DFT results

SiGeCO6 (P2)
functional: DFT-PBE
mean electron effective mass: 0.67 m_e

trigonal Zn2Cd2S3Se (P3m1, no. 156)
functional: DFT-PBEsol
lattice constant a: 3.976 Å
lattice constant c: 13.26 Å

orthorhombic SnTi3O8 (Immm, no. 71), N_O (site 1 of 3), doped with 12.5% nitrogen
functional: DFT (r2SCAN)
net spin moment of the cell: 1 μB
largest spin moment on one atom: 0.662 μB

tetragonal CdMg3O4 (P4/mmm, no. 123), -1% biaxial strain in the (001) plane
functional: DFT-PBEsol
lattice constant a: 4.352 Å
lattice constant c: 4.431 Å

orthorhombic Al2SiO5(001) (Cmcm, no. 63), 9.1 Å thick film
functional: PET-MAD-S 1.6+D3(BJ) (machine-learned potential)
surface energy: 1.59 J/m2

monoclinic GaIn3Zn2Te8 (C2, no. 5)
functional: PET-MAD-S 1.6 (machine-learned potential)
bulk modulus: 28 GPa

trigonal Mg2BaP2(11-20) (P-3m1, no. 164), 8.8 Å thick film
functional: PBE0@PBE
calculated smallest direct gap: 2.851 eV

monoclinic W2S3Se (Cm, no. 8), freestanding sheet, 3L
functional: DFT (r2SCAN)
remark: doubtful
electron affinity: 3.63 eV

beta-Ge3N4(0001), 7.8 Å thick film
functional: PBE+D3
calculated smallest direct gap: 0.647 eV

cubic GaMo4S8(001) (F-43m, no. 216), 9.7 Å thick film
functional: AM05
remark: doubtful
work function: 4.84 eV

orthorhombic OsB2 (Pmmn), (100) surface, 7.2 Å film
functional: DFT-PBE
work function: 5.07 eV

BaPtSb3 (Fmm2)
functional: DFT-PBEsol
density of states within about 0.4 eV of the Fermi level: 0.492 states/eV per atom

tetragonal NbAsO5 (P4/nmm, no. 129), Mo_As, site fraction 1/4
functional: DFT-PBEsol
remark: doubtful: the moment doesn't fit the electron count, so bands are partly filled on this k-mesh
calculated widest gap near the Fermi level: 2.268 eV
calculated gap between filled and empty levels: 0.000 eV

monoclinic Zr2As3P (Pm, no. 6), V_As^{0} (site 5 of 6), 24 atoms/cell
functional: DFT-PBEsol
density of states within about 0.4 eV of the Fermi level: 0.314 states/eV per atom

3C-SiC (F-43m), (110) surface, 6.2 Å film, hydrogen-capped
functional: HSE06@PBE
calculated smallest direct gap: 3.441 eV
measured: bulk SiC (cubic, F-43m): smallest direct gap 6.0 eV (300 K)

HfSnO4, (010) film, about 10 Å thick ({110} on the underlying tetragonal axes)
functional: DFT-PBE
electron affinity: 5.53 eV

tetragonal Si3Ge (P-4m2, no. 115)
functional: SCAN
volume: 20.6 Å³/atom

hexagonal TaZrB4 (P6/mmm, no. 191), V_Ta^{0}, 24 atoms/cell
functional: DFT-PBEsol
mean outward shift of the defect site's first shell of neighbours: -0.041 Å
largest shift of a host atom: 0.045 Å

orthorhombic Bi3NiPt2Lu3 (Imm2, no. 44)
functional: DFT-PBEsol
remark: doubtful
shear modulus (Hill average): 46.82 GPa
Young's modulus (Hill average): 121.7 GPa
Poisson's ratio (Hill average): 0.299
longitudinal speed of sound in a polycrystal: 3.550 km/s
transverse speed of sound in a polycrystal: 1.900 km/s
elastic Debye temperature: 222.9 K

TiGeO4 (Cmmm), Pd substituting for Ge, 1 in 4
functional: PBEsol0
calculated widest gap near the Fermi level: 3.131 eV
calculated gap between filled and empty levels: 3.131 eV

rhombohedral Sn2GeSi (R3m, no. 160)
functional: DFT-PBEsol
formation energy: 0.09 eV/atom

BN, sheet
functional: DFT-PBEsol
electron affinity: 1.24 eV

orthorhombic Nb2AsP(010) (Imm2, no. 44), 6.8 Å thick film
functional: DFT (LDA)
density of states within about 0.2 eV of the Fermi level: 0.587 states/eV per atom

15R-ZnS(11-20), 3.8 Å thick film
functional: PBE+D3(BJ)
remark: doubtful: it includes the strain energy of another functional's geometry
surface energy: 0.65 J/m2

monoclinic FeCo (P2/c, no. 13)
functional: PET-OMat-S (machine-learned potential)
formation energy: 0.00 eV/atom

C15 Al2Eu, Al_Eu^{0}, Al-rich limit, 24-atom supercell
functional: SevenNet-l3i5 (machine-learned potential)
formation energy: 0.37 eV

tetragonal GaInN2(110) (I-42d, no. 122), 6.8 Å thick film
functional: DFT-PBE
electron affinity: 4.58 eV

monoclinic NiMgTe4(001) (P21/c, no. 14), 10.0 Å thick film
functional: PET-OMat-S (machine-learned potential)
surface energy: 0.19 J/m2

alpha-cristobalite SiO2 (P41212, no. 92)
functional: DFT-PBEsol
volume: 14.8 Å³/atom
measured: volume 14.40 Å³/atom (338 K, diffraction)

monoclinic GaIn3Se3S (Cm, no. 8), freestanding sheet, 1L nanosheet
functional: PET-OMat-S+D3(BJ) (machine-learned potential)
formation energy: -0.45 eV/atom

Na4Cu2Ti2S7Cl (Pmm2), middle pair
functional: DFT-PBE
remark: doubtful: it includes the strain energy of another functional's geometry
interaction energy of the pair (negative for attraction): 0.045 eV

2H-WTe2, freestanding sheet, 2L
functional: DFT (LDA)
cleavage energy: 0.24 J/m2